zincblende HgTe, at 4 GPa; PBEsol; longitudinal wave velocity of the polycrystalline aggregate 3.027 km s⁻¹; shear sound speed (polycrystalline) 1.200 km s⁻¹; Debye temperature Θ_D from the average sound velocity 127.5 K; vs measured: HgTe (F-43m) at ambient pressure: longitudinal speed of sound 2.76 km/s (298 K), Debye temperature 141.5 K
InAlPSb (P3m1); PBE; average volume per atom 28.1 Å³ per atom
wurtzite ZnS; HSEsol; calculated lowest direct bandgap 3.407 eV; vs measured: band gap 3.91 eV (2H, 2 K, gap at Gamma)
Cs2AgBiCl6 double perovskite (Fm-3m); SCAN; calculated band gap 1.98 eV; vs measured: band gap 2.77 eV (elpasolite (double perovskite), powder, indirect)
delta-WC, +3% biaxial strain in the (0001) plane; SevenNet-0 (machine-learned potential); strain-induced change in total energy 32.72 meV atom⁻¹; average in-plane stress (tensile positive) 15.34 GPa
tetragonal GeS2 (#122); PBE; average volume per atom 25.2 Å³ per atom; vs measured: volume 22.88 Å³/atom (diffraction)
TaGa3 (I4/mmm); PBEsol; average DOS within approximately ±0.2 eV of the Fermi level 0.194 states/eV per atom; mean Fermi velocity ⟨v_F⟩ 3.755 10⁵ m/s; bulk resistivity × MFP, directional mean 38.21 10⁻¹⁶ Ω m²; ρλ perpendicular to the c-axis 42.70 10⁻¹⁶ Ω m²; ρλ along the c-axis 31.57 10⁻¹⁶ Ω m²
zincblende AlP (#216); GW (G0W0@PBEsol); calculated band gap 2.28 eV; vs measured: band gap 2.45 eV (300 K, indirect)